Calculated properties

crystal; symmetry; system; functional; remark; result; measured
MgBa2C6O6N6; R-3; -; r2SCAN; -; net magnetization 0.00 μB per atom; -
La2Sr3As4; P1; -; r2SCAN; -; net magnetization 0.00 μB per atom; -
post-perovskite iron sesquioxide; -; -; r²SCAN+U; -; net magnetization per magnetic atom after relaxation of the spin directions 0.00 μ_B; -
Li3Pt4H12; Im-3m; -; r2SCAN; -; volume per atom 8.9 Å³/atom; -
In2MoO5; C2/c; -; r2SCAN; -; volume per atom 12.7 Å³/atom; -
(110) Mn2Ti4Sc surface; I4/mmm; -; PBEsol; -; work function Φ 4.20 eV; -
stannite copper cadmium tin selenide; -; -; r2SCAN; -; formation energy per atom -0.45 eV/atom; -
CuTa5C4; P63/mmc; -; r2SCAN; -; "shear modulus G 133.5 GPa; elastic modulus 343 GPa"; -
NiLaB; Pbca; -; r2SCAN; -; formation energy per atom -0.42 eV/atom; -
(201) Mg4La3Sb5O21 surface; P1; -; r²SCAN+U; may be polar; surface energy per unit area 1.41 J/m2; -
Ca3PN; Pm-3m; -; AFQMC on the volume (with the RPA's size correction and r²SCAN's curve); -; "B0 (AFQMC) 66 GPa; equilibrium volume V0 from auxiliary-field QMC 20.95 Å³/atom"; volume 21.16 Å³/atom (diffraction)
Mn2WB2C; Cmmm; -; r2SCAN; -; calculated band gap 0.00 eV; -
CuMg9O10; C2/m; -; r²SCAN+U; -; volume per atom 9.3 Å³/atom; -
InMg3N3; P2/m; -; r2SCAN; -; K0 120 GPa; -
NiAgPS4; C2; -; r²SCAN+rVV10; -; "largest site-resolved magnetic moment 1.31 μ_B; magnetisation μ0M 0.00 T; E(lowest non-FM order) − E(FM) -13 meV per magnetic atom"; -
Ir2SiO6; P21; -; r2SCAN; -; volume per atom 10.8 Å³/atom; -
SnZrF6; Cmce; spin-restricted; r²SCAN+rVV10; -; calculated band gap 3.89 eV; -
(010) VZnS3 surface; C2221; -; r²SCAN+rVV10; -; ionization potential (IP) 5.96 eV; -
Al3C; P-3; -; r2SCAN; -; calculated band gap 0.00 eV; -
CaNF; C2; -; r2SCAN; -; "largest site-resolved magnetic moment 0.26 μ_B; magnetisation μ0M 0.00 T; magnitude of the spin polarization at the Fermi level 0.00 %; E(lowest non-FM order) − E(FM) -39 meV per magnetic atom"; -
AlScCO; R-3m; -; HSE06; -; calculated minimum direct band gap 2.43 eV; -
B6S; Pmna; -; r²SCAN+rVV10; -; volume per atom 9.0 Å³/atom; -
ordered Mg0.5Hg0.5SiP2; I-4; -; HSE06; -; calculated band gap 2.20 eV; -
ZrNi3O5; P-1; -; r²SCAN+U; -; net magnetization 0.00 μB per atom; -
NiMn2Ge; I-4m2; -; r2SCAN; -; "density ρ 7.75 g/cm3; energy relative to the most stable decomposition products 64 meV per atom; cohesion energy 3.95 eV/atom; N(EF) 0.42 per eV per atom"; -
AlIn2; P-3; -; r2SCAN; -; volume per atom 22.9 Å³/atom; -
(120) ordered Mg0.25Zn0.75Se surface; Pmn21; -; r2SCAN; -; surface energy per unit area 0.40 J/m2; -
Al2ZnGeSe6; P-4; -; r²SCAN+rVV10; -; calculated band gap 1.79 eV; -
MoIrAl3; P213; -; r2SCAN; -; "density ρ 7.94 g/cm3; energy relative to the most stable decomposition products 343 meV per atom; cohesion energy 5.02 eV/atom; N(EF) 0.34 per eV per atom"; -
Cu4WO5; Pma2; -; r2SCAN; -; "density ρ 6.63 g/cm3; energy relative to the most stable decomposition products 37 meV per atom; cohesion energy 4.97 eV/atom"; -
TcLiO3; R3c; -; r2SCAN; -; "largest site-resolved magnetic moment 0.92 μ_B; magnetisation μ0M 0.00 T; magnitude of the spin polarization at the Fermi level 0.00 %; E(lowest non-FM order) − E(FM) -56 meV per magnetic atom"; -
Mn2Zn4Ba2As2Te5; P-3m1; -; r²SCAN+rVV10; -; "shear modulus G 21 GPa; elastic modulus 54 GPa"; -